Q: What does r2SCAN+rVV10 give for the (310) surface of SrIr4Bi12 (space group Im-3)?
A: The specific surface energy is 0.9 J m⁻².

Task: estimate the RPBE result for the (001) surface of Ru5ZnSi4 (space group P4/mmm).
Answer: adsorption energy of intact N₂ (RPBE) -0.82 eV

Q: What does r2SCAN give for GaNi₃Li (space group Pnma, #62)?
A: The bulk modulus is 139 GPa.

Task: estimate the r2SCAN+rVV10 result for Alᵢ in BeHg₄Se₅ (space group I4̄, #82) (remark: with one Hg atom pushed out of its site, may include the filling of a band).
Answer: insertion voltage for a single Al atom -0.18 V

Q: What does a search for hops corrected in HSE06 (with a learned potential, which alone relaxed some or all structures) give for InLuO₃ (space group Ibca, #73) (ion: H, by: interstitial, directions: 1)?
A: The hydrogen interstitial migration energy along the most favorable pathway (HSE06) is 0.895 eV.

Q: What does the study of doping limits (r2SCAN+rVV10, against HSE06's band edges) give for TiCu₃LiSe₄ (space group P4̄3m, #215)?
A: The n-type doping limit below the conduction band minimum is 1.06 eV, the lowest Fermi level attainable by p-type doping, referenced to the VBM is -0.32 eV and the lower of the two doping limits, each measured into the gap from its band edge is -0.32 eV.

Q: What does r2SCAN+rVV10 give for ZrCl (space group R3̄m, #166)?
A: The atomic volume is 23 Å3/atom.
When it is measured, the volume is 22.37 Å³/atom (diffraction).

Q: What does r2SCAN+rVV10 give for HgPb₂O₂I₂ (space group C2/m, #12)?
A: The atomic volume is 26 Å3/atom.

Q: What does r2SCAN give for Y7Zr8RuN16 (space group P-1)?
A: The density is 6.74 g/cc, the ΔE vs. competing phases is 85 meV per atom, the atomisation energy per atom is 6.72 eV atom⁻¹ and the N(EF) is 0.30 per eV per atom.

Q: What does r2SCAN+D4 give for HoSbTe3 (space group R3m) (remark: 4f levels left out)?
A: The calculated energy gap is 1.0 eV.

Task: estimate the r2SCAN+U result for Cu₂₈La₃GeO₄₈ (space group Cm, #8).
Answer: atomic volume 10 Å3/atom

Q: What does HSE06 give for Zn₇Cd₂₄CuO₃₂ (space group Cm, #8)?
A: The calculated energy gap is 1.2 eV.

Task: estimate the r2SCAN result for CuIrLa (space group Pnma, #62).
Answer: mean energy for a set of vacant lattice sites 1.51 eV

Q: What does r2SCAN give for MgTm₂Ge₂ (space group P4/mbm, #127)?
A: The bulk modulus is 83 GPa.

Task: estimate the r2SCAN result for the (102̄) facet of ReZrHf₁₄O₃₂ (space group P1, #1).
Answer: specific surface energy 1.6 J m⁻²

Q: What does r2SCAN give for Zr₃Lu₄O₁₂ (space group P1̄, #2)?
A: The ΔHf is -3.8 eV atom⁻¹.